Calculated properties

DFT (PBE) predicts that WMoN2 [Pmma] has a unit cell dimension a of 5.744 Å, a unit cell dimension b of 2.860 Å, a lattice constant c of 4.950 Å, a crystal density of 12.57 g/cm^3, a mean nearest-neighbour distance of 2.180 Å and a shortest Mo–neighbor distance in the first coordination shell of 2.196 Å. Experiment gives BiSCl (Pnma) a = 7.75, b = 3.994, c = 9.976 Å (powder X-ray diffraction, on the paper's own axes) and a density of 6.04 g/cm³ (298 K, X-ray). PBE+D3(BJ) gives demicheleite-(Cl) (bismuth sulfochloride) [Pnma, #62] a unit cell dimension a of 7.778 Å, a unit cell dimension b of 3.986 Å, a lattice constant c of 9.745 Å, a crystal density of 6.079 g/cm^3, a mean nearest-neighbour distance of 2.729 Å and a shortest Bi–neighbor distance in the first coordination shell of 2.634 Å. DFT (PBE) gives Pt10AuAlP2 [Pmmm, #47] (biaxial ε_∥ = +0.75%, (001) plane) a unit cell dimension a of 3.940 Å, a unit cell dimension b of 7.142 Å, a lattice constant c of 7.819 Å, a crystal density of 16.88 g/cm^3, a mean nearest-neighbour distance of 2.518 Å and a shortest Au–neighbor distance in the first coordination shell of 2.880 Å. PBE+U predicts that Mn3WO6 [P-1, #2] has a unit cell dimension a of 6.296 Å, a unit cell dimension b of 6.304 Å and a lattice constant c of 6.312 Å. DFT (PBEsol) predicts that Cd3Zn3S5Se [Pmm2] (at 4 GPa) has a unit cell dimension a of 3.632 Å, a unit cell dimension b of 5.233 Å, a lattice constant c of 11.04 Å, a crystal density of 6.117 g/cm^3, a mean nearest-neighbour distance of 2.520 Å and a shortest Se–neighbor distance in the first coordination shell of 2.616 Å. DFT (PBEsol) predicts that Rb2N2O3Se2S [Pm, #6] (biaxial ε_∥ = +1.6%, (001) plane) has a unit cell dimension a of 5.755 Å, a unit cell dimension b of 6.360 Å, a lattice constant c of 6.709 Å, a crystal density of 2.974 g/cm^3, a mean nearest-neighbour distance of 1.769 Å and a shortest N–neighbor distance in the first coordination shell of 1.244 Å. Measurements on PtNi3 (L1_2, Pm-3m) at ambient pressure find a = 3.65 Å. DFT (PBE) gives L12 PtNi3 [Pm-3m] (at 4 GPa) a unit cell dimension a of 3.632 Å, a crystal density of 12.87 g/cm^3, a mean nearest-neighbour distance of 2.568 Å, a shortest Pt–neighbor distance in the first coordination shell of 2.568 Å, a distance from platinum to the furthest atom in its first coordination sphere of 2.568 Å and a (V − V_0)/V_0 of -1.840 %. DFT (r2SCAN) predicts that HfWN2 [P-6m2, #187] (biaxial ε_∥ = +4.5%, (0001) plane) has a unit cell dimension a of 3.077 Å, a lattice constant c of 5.526 Å, a crystal density of 14.30 g/cm^3, a mean nearest-neighbour distance of 2.224 Å, a shortest N–neighbor distance in the first coordination shell of 2.196 Å and a distance from nitrogen to the furthest atom in its first coordination sphere of 2.581 Å. PBE+U predicts that Eu2ZnB6O12 [R-3, #148] has a unit cell dimension a of 6.978 Å and a lattice constant c of 16.74 Å. DFT (PBE) gives HgMgS2 [P3m1, #156] (-1% [0001] uniaxial strain) a unit cell dimension a of 4.159 Å, a lattice constant c of 6.641 Å, a crystal density of 4.823 g/cm^3, a mean nearest-neighbour distance of 2.501 Å, a shortest Mg–neighbor distance in the first coordination shell of 2.469 Å and a distance from magnesium to the furthest atom in its first coordination sphere of 2.492 Å. DFT (PBEsol) predicts that ZrTi5N6 [C2/m, #12] (+0.5% [100] uniaxial strain) has a unit cell dimension a of 5.263 Å, a unit cell dimension b of 9.059 Å, a lattice constant c of 5.227 Å, a crystal density of 5.864 g/cm^3, a mean nearest-neighbour distance of 2.093 Å and a shortest N–neighbor distance in the first coordination shell of 2.066 Å. Measurements on CaFe2P2 (I4/mmm) find a = 3.855, c = 9.985 Å. DFT (PBEsol) gives CaFe2P2 [I4/mmm, #139] a unit cell dimension a of 3.793 Å, a lattice constant c of 9.642 Å, a crystal density of 5.118 g/cm^3 and a mean nearest-neighbour distance of 2.345 Å. Experiment gives unstrained CsPbBr3 (cubic perovskite, Pm-3m) a = 5.874 Å. Experiment gives unstrained CsPbBr3 (orthorhombic, Pnma) a density of 4.87 g/cm³ (300 K). DFT (PBEsol) predicts that α-cesium lead bromide (-0.8% [111] uniaxial strain) has a unit cell dimension a of 5.876 Å, a crystal density of 4.746 g/cm^3, a mean nearest-neighbour distance of 3.178 Å, a shortest Pb–neighbor distance in the first coordination shell of 2.938 Å, a distance from lead to the furthest atom in its first coordination sphere of 2.938 Å and an average transverse strain of 0.332 %. DFT (PBE) predicts that Fe3Co2Pt [Imma, #74] (biaxial ε_∥ = +1%, (001) plane) has a unit cell dimension a of 3.949 Å, a unit cell dimension b of 6.524 Å, a lattice constant c of 11.64 Å, a crystal density of 10.64 g/cm^3, a mean nearest-neighbour distance of 2.480 Å and a shortest Co–neighbor distance in the first coordination shell of 2.455 Å. PBE+U gives BaCo2HfO6 [R-3c] a unit cell dimension a of 5.572 Å and a lattice constant c of 35.30 Å. Measurements on TiSi (Pnma) find a = 6.55, b = 3.64, c = 4.99 Å (published cell of synthetic TiSi, on the paper's own axes). Measurements on unstrained TiSi (FeB type, Pnma) find a density of 4.34 g/cm³. DFT (PBEsol) gives FeB-type TiSi [Pnma] (-1.5% uniaxial strain along [100]) a unit cell dimension a of 6.358 Å, a unit cell dimension b of 3.642 Å, a lattice constant c of 4.977 Å, a crystal density of 4.378 g/cm^3, a mean nearest-neighbour distance of 2.470 Å and a shortest Si–neighbor distance in the first coordination shell of 2.394 Å.